| formula | space group | system | experimental value | theory | work function [eV] |
|---|---|---|---|---|---|
| gamma-ZrH | - | (102) facet | - | r2SCAN+rVV10 | 3.26 |
| breithauptite (NiSb) | P6_3/mmc, no. 194 | (10-10) facet, treated as non-magnetic | - | r2SCAN+rVV10 | 4.74 |
| Ac2C2Te | C2/m, no. 12 | (10-1) facet | - | r2SCAN+rVV10 | 2.57 |
| La3Ru | Pnma | (001) surface | - | PBE | 2.98 |
| Sn2Au7Rb4 | R-3m, no. 166 | (0001) facet | - | PBE | 2.61 |
| CuBa | Cmcm, no. 63 | (010) facet | CuBa (P63/mmc): work function = 2.5 eV | r²SCAN | 2.43 |
| ZrP2 | Pnma, no. 62 | (102) facet | - | r²SCAN | 4.49 |
| MgLa3 | Pm-3m, no. 221 | (111) facet | - | PBE | 3.07 |
| C11b PdTi2 | - | (001) facet | - | r²SCAN | 4.15 |
| PtW | P4/mmm, no. 123 | (001) facet | - | PBE | 4.44 |
| CrB-type VB | Cmcm | (130) surface | - | r²SCAN | 4.69 |
| CuTi2N | P6_3/mmc, no. 194 | (10-12) facet | - | r²SCAN | 3.47 |
| C15 Pt2Na | Fd-3m, no. 227 | (100) facet | - | r²SCAN | 4.43 |
| LaHfIr2 | Cmcm | (010) surface | - | r2SCAN+rVV10 | 2.63 |
| OsThSi | P4/nmm, no. 129 | (001) facet | - | PBE | 2.29 |
| PbRh3B2 | R-3m, no. 166 | (0001) facet | - | r2SCAN+rVV10 | 4.46 |